{"compound": "NaCl-type CsH", "method": "HSE06@PBE", "calculated band gap [eV]": 3.13, "measured": "band gap = 4.4 eV (at zero pressure)"}
{"compound": "AlGa3La2Ni2", "space_group": "Amm2, no. 38", "system": "(010)-plane biaxial strain: +3%, cell clamped out of plane", "method": "MACE-MPA-0 (machine-learned potential)", "energy relative to the unstrained cell [meV/atom]": 20.03, "mean in-plane stress, positive in tension [GPa]": 4.939}
{"compound": "GeSeSnTe", "space_group": "Cm, no. 8", "method": "PBE", "formation energy [eV per atom]": -0.24}
{"compound": "C5GeSi6", "space_group": "P31m, no. 157", "system": "(0001)-plane biaxial strain: +2%", "method": "PBE", "remark": "doubtful", "energy relative to the unstrained cell [meV/atom]": 12.42}
{"compound": "Al3Cu", "space_group": "C2/m, no. 12", "method": "PBEsol", "remark": "without LO-TO splitting", "highest zone-center phonon frequency [cm⁻¹]": 360}
{"compound": "CdGeO6SnZn", "space_group": "R3, no. 146", "system": "+1.8% shear deformation between [0001] and [1-100]", "method": "HSE06@PBE", "calculated smallest direct gap [eV]": 3.331}
{"compound": "AgAuIn8Pd2", "space_group": "P422, no. 89", "method": "PBEsol", "density [g/cm³]": 9.575, "mean distance to the nearest neighbour [Å]": 2.849, "lattice constant a [Å]": 6.664, "lattice constant c [Å]": 5.608, "mean distance from the Pd site to its 10 nearest neighbours [Å]": 2.863}
{"compound": "Cr8K5O16", "space_group": "P-1, no. 2", "method": "PBE+U", "net magnetic moment [μB per atom]": 0.72}
{"compound": "BaCaMg2O4", "space_group": "P4/mmm, no. 123", "system": "lattice parameters set to BaCaCd2O4 values", "method": "PBE", "calculated smallest direct gap [eV]": 0.698}
{"compound": "HfNbTi2O8", "space_group": "P2", "method": "PBEsol", "largest spin moment on one atom [μB]": 0.234}
{"compound": "HfO4V", "space_group": "Pmn21, no. 31", "method": "PET-OMat-S (machine-learned potential)", "shear modulus (Hill average) [GPa]": 47.73, "Young's modulus (Hill average) [GPa]": 129.5, "energy relative to the P21/c structure [meV/atom]": 3.86, "Poisson's ratio (Hill average)": 0.356, "longitudinal speed of sound in a polycrystal [km/s]": 5.839, "transverse speed of sound in a polycrystal [km/s]": 2.759}
{"compound": "WMoS4", "space_group": "Pm", "method": "rev-vdW-DF2", "calculated band gap [eV]": 0.93, "measured": "WMoS4 (alloy, P63/mmc): band gap = 1.4 eV (photoluminescence at ambient conditions)"}